First-principles data

| Crystal | Space group | System | Method | Result | experimental value |
|---|---|---|---|---|---|
| sodium indium tungsten oxide NaInW2O8 | P2/c | ordered, space group P2/c, 0% unlike pairs | LDA | lattice constant a 9.959 Å; lattice constant b 5.760 Å; lattice constant c 5.005 Å; density 7.328 g/cm³; mean distance to the nearest neighbour 1.893 Å; β of the conventional cell 90.97 ° | NaInW2O8 (P2/c): a = 10.08, b = 5.81, c = 5.03 Å (X-ray diffraction, on the paper's own axes), density = 7.14 g/cm³ (X-ray density, X-ray diffraction) |
| monoclinic Rb2MoO4 | - | +3% [100] uniaxial strain | PBE | lattice constant a 13.39 Å; lattice constant b 6.324 Å; lattice constant c 8.000 Å; density 3.631 g/cm³; mean distance to the nearest neighbour 2.097 Å; shortest distance from O to its first shell of neighbours 1.783 Å | unstrained Rb2MoO4 (C2/m): density = 3.85 g/cm³ |
| intermetallic InAuPdSn | F-43m | - | r²SCAN | lattice constant a 6.848 Å; density 11.10 g/cm³; mean distance to the nearest neighbour 2.965 Å | - |
| KSnI2Br | Amm2 | - | r²SCAN | lattice constant a 5.975 Å; lattice constant b 12.56 Å; lattice constant c 12.33 Å; density 3.528 g/cm³; mean distance to the nearest neighbour 3.045 Å; shortest distance from Br to its first shell of neighbours 2.801 Å | - |
| hafnium niobium selenide HfNbSe4 | P2/m | under 3 GPa pressure | r2SCAN+D3(BJ) | lattice constant a 5.957 Å; lattice constant b 3.553 Å; lattice constant c 6.181 Å; density 7.454 g/cm³; mean distance to the nearest neighbour 2.600 Å; shortest distance from Se to its first shell of neighbours 2.593 Å | - |
| TaVS5 | Pm | at 2.5 GPa | PBEsol | lattice constant a 4.547 Å; lattice constant b 4.041 Å; lattice constant c 7.283 Å; density 4.871 g/cm³; mean distance to the nearest neighbour 2.273 Å; shortest distance from S to its first shell of neighbours 2.198 Å | - |
| WMo2 | Fmmm | -1.5% biaxial strain in the (001) plane | PBE | lattice constant a 3.122 Å; lattice constant b 4.415 Å; lattice constant c 13.64 Å; density 13.28 g/cm³; mean distance to the nearest neighbour 2.704 Å; shortest distance from W to its first shell of neighbours 2.704 Å | - |
| scrutinyite-type SnO2 | - | -2.25% [100] uniaxial strain | r²SCAN | lattice constant a 4.625 Å; lattice constant b 5.800 Å; lattice constant c 5.277 Å; density 7.072 g/cm³; mean distance to the nearest neighbour 2.033 Å; shortest distance from Sn to its first shell of neighbours 2.033 Å | SnO2 (Pbcn): a = 4.714, b = 5.727, c = 5.214 Å (powder, X-ray diffraction, on the paper's own axes); unstrained SnO2 (tetragonal, P42/mnm): density = 6950 kg/m³ (293 K) |
| HfVN2F2 | Pm | - | PBEsol | lattice constant a 4.774 Å; lattice constant b 3.179 Å; lattice constant c 4.810 Å; density 6.721 g/cm³; mean distance to the nearest neighbour 1.971 Å; β of the conventional cell 90.27 ° | - |
| Ga2AlP2As | P3m1 | - | PBEsol | lattice constant a 3.902 Å; lattice constant c 9.566 Å; density 3.993 g/cm³; mean distance to the nearest neighbour 2.373 Å; shortest distance from Ga to its first shell of neighbours 2.356 Å; longest distance from Ga to its first shell of neighbours 2.448 Å | - |
| hafnium zirconium nitride HfZrN2 | P4/mmm | - | PBEsol | lattice constant a 3.199 Å; lattice constant c 4.520 Å; density 10.69 g/cm³; mean distance to the nearest neighbour 2.260 Å; shortest distance from Zr to its first shell of neighbours 2.260 Å; longest distance from Zr to its first shell of neighbours 2.262 Å | - |
| chromium palladium carbide Cr5Pd15C | P4/mmm | - | PBE | lattice constant a 3.999 Å; lattice constant c 19.43 Å | - |